First-principles data

* Cd4CCl4 in #139: PET-OMAD-S (machine-learned potential) Hill-averaged shear modulus G_H 14.21 GPa, Hill Young's modulus E_H 39.97 GPa, elastic stiffness c11 85.76 GPa, elastic stiffness c12 83.25 GPa, elastic stiffness c13 54.29 GPa, elastic stiffness c33 88.26 GPa
* MgCd2S3 in #156: GGA-PBEsol Hill-averaged shear modulus G_H 17.65 GPa, Hill Young's modulus E_H 48.24 GPa, elastic stiffness c11 90.42 GPa, elastic stiffness c12 48.81 GPa, elastic stiffness c13 42.61 GPa
* silicon diselenide in #122: GGA-PBE Hill-averaged shear modulus G_H 14.29 GPa, Hill Young's modulus E_H 34.38 GPa, elastic stiffness c11 38.65 GPa, elastic stiffness c12 -1.62 GPa, elastic stiffness c13 17.76 GPa
* Cu2ScGaO4 in #164: RPBE Hill-averaged shear modulus G_H 44.44 GPa, Hill Young's modulus E_H 119.2 GPa, elastic stiffness c11 184.9 GPa, elastic stiffness c12 62.35 GPa, elastic stiffness c13 82.70 GPa
* hexagonal vanadium disilicide: PET-OMat-S (machine-learned potential) Hill-averaged shear modulus G_H 134.4 GPa, Hill Young's modulus E_H 319.9 GPa, elastic stiffness c11 345.9 GPa, elastic stiffness c12 56.38 GPa, elastic stiffness c13 87.30 GPa, elastic stiffness c33 406.3 GPa; vs measured: shear modulus 147.9 GPa (single crystal, Hill average of measured single-crystal elastic constants), Young's modulus 342.6 GPa (single crystal, Hill average of measured single-crystal elastic constants), C11 357.8 GPa (experimental value quoted from Chu et al. 1996), C12 50.6 GPa (experimental value quoted from Chu et al. 1996), C13 68.1 GPa (experimental value quoted from Chu et al. 1996), C33 422.3 GPa (experimental value quoted from Chu et al. 1996)
* Ta3IrSi4 in #6: MACE-MPA-0 (machine-learned potential) (remark: doubtful: it relaxed to a cell whose proportions differ from the given one's by over 8%) Hill-averaged shear modulus G_H 44.84 GPa, Hill Young's modulus E_H 124.3 GPa
* Hg2Zn2S3Se in #156: Stillinger-Weber (force field) Hill-averaged shear modulus G_H 29.19 GPa, Hill Young's modulus E_H 77.57 GPa, elastic stiffness c11 114.2 GPa, elastic stiffness c12 57.00 GPa, elastic stiffness c13 52.85 GPa, elastic stiffness c33 126.2 GPa
* ZnCdSn2O6 in Cm: SevenNet-l3i5 (machine-learned potential) Hill-averaged shear modulus G_H 29.11 GPa, Hill Young's modulus E_H 74.47 GPa, Poisson's ratio (Voigt–Reuss–Hill average) 0.279, longitudinal acoustic velocity (polycrystalline average) 3.956 km s⁻¹, transverse sound velocity v_t of the polycrystalline aggregate 2.189 km s⁻¹, Debye temperature (elastic) 301.4 K
* HfMnCo in #74: SevenNet-0 (machine-learned potential) (remark: not the ground state) Hill-averaged shear modulus G_H 38.78 GPa, Hill Young's modulus E_H 106.6 GPa
* AlNbC2 in R-3m: MACE-MPA-0 (machine-learned potential) Hill-averaged shear modulus G_H 92.55 GPa, Hill Young's modulus E_H 247.0 GPa, elastic stiffness c11 400.8 GPa, elastic stiffness c12 163.8 GPa, elastic stiffness c13 151.4 GPa, elastic stiffness c33 516.5 GPa
* Zn2SnGeO6 in #146: SevenNet-l3i5 (machine-learned potential) Hill-averaged shear modulus G_H 79.11 GPa, Hill Young's modulus E_H 206.8 GPa, elastic stiffness c11 315.8 GPa, elastic stiffness c12 146.1 GPa, elastic stiffness c13 110.6 GPa, elastic stiffness c33 258.2 GPa
* Cd2SeTe in #156: BLYP Hill-averaged shear modulus G_H 12.59 GPa, Hill Young's modulus E_H 33.77 GPa, elastic stiffness c11 52.92 GPa, elastic stiffness c12 29.69 GPa, elastic stiffness c13 23.05 GPa, elastic stiffness c33 61.43 GPa
* thallium gallium diselenide in #140: LDA Hill-averaged shear modulus G_H 18.80 GPa, Hill Young's modulus E_H 48.58 GPa, elastic stiffness c11 57.92 GPa, elastic stiffness c12 24.55 GPa, elastic stiffness c13 23.60 GPa, elastic stiffness c33 101.0 GPa
* metallic rhodium: PET-MAD-S 1.6 (machine-learned potential) Hill-averaged shear modulus G_H 147.4 GPa, Hill Young's modulus E_H 366.6 GPa, elastic stiffness c11 388.3 GPa, elastic stiffness c12 163.3 GPa, elastic stiffness c44 176.7 GPa, Poisson's ratio (Voigt–Reuss–Hill average) 0.244; vs measured: shear modulus 149.9 GPa, Young's modulus 378.93 GPa (polycrystal, 298 K), C11 413 GPa (fcc, 300 K), C12 194 GPa (fcc, 300 K), C44 184 GPa (single crystal), Poisson's ratio 0.27
* BaSnTi2O6 in #25: GGA-PBEsol Hill-averaged shear modulus G_H 48.24 GPa, Hill Young's modulus E_H 119.3 GPa, Poisson's ratio (Voigt–Reuss–Hill average) 0.236, longitudinal acoustic velocity (polycrystalline average) 4.940 km s⁻¹, transverse sound velocity v_t of the polycrystalline aggregate 2.903 km s⁻¹
* CdMn2Te3 in #156: MACE-MPA-0 (machine-learned potential) Hill-averaged shear modulus G_H 12.34 GPa, Hill Young's modulus E_H 33.67 GPa, Poisson's ratio (Voigt–Reuss–Hill average) 0.364, longitudinal acoustic velocity (polycrystalline average) 3.001 km s⁻¹, transverse sound velocity v_t of the polycrystalline aggregate 1.388 km s⁻¹, Debye temperature (elastic) 156.8 K